Computed values

At the PW91 level, Ge5Sn (R32, rhombohedral) shows a N(E) within ~0.2 eV of E_F of 0.508 states/eV per atom. According to GGA-PBEsol, Al4SbAs3 (P-43m, cubic) (ε_biax = +1.5% in the (001) plane) has an energy relative to the unstrained structure of 3.298 meV/atom and a mean biaxial stress (tension positive) of 1.435 GPa. According to GGA-PBE, CeB2C2 (P4/mbm, tetragonal) has a ΔH_f of -0.48 eV/atom. At the GGA-PBEsol level, Co4GeSi3 (R3) (-1.5% biaxial strain in the (0001) plane) shows a volume per atom of 10.7 Å³ per atom. At the SCAN level, CuCd4As3 (P-6m2, hexagonal) (pressure: 2 GPa) shows a volume per atom of 21.1 Å³ per atom. At the PBE0@PBE level, LiTaO3 (C2/c, monoclinic) shows a calculated E_gap of 6.76 eV. In experiments on LiTaO3 (R3c), the band gap is 4.7 eV. According to GGA-PBE, Pd5Co3Ni2 (Cmmm, orthorhombic) has a Fermi-level density of states of 1.402 states/eV per atom, a spin polarisation in the vicinity of the Fermi level of -79.06 % and a largest atomic spin magnetic moment of 2.006 μ_B. According to rigid-ion Morse (force field), ZrO2 (P42/nmc) (-3% biaxial strain in the (110) plane) (remark: doubtful) has a volume per atom of 10.5 Å³ per atom. As measured, unstrained ZrO2 (P42/nmc) has a volume of 11.16 Å³/atom (diffraction).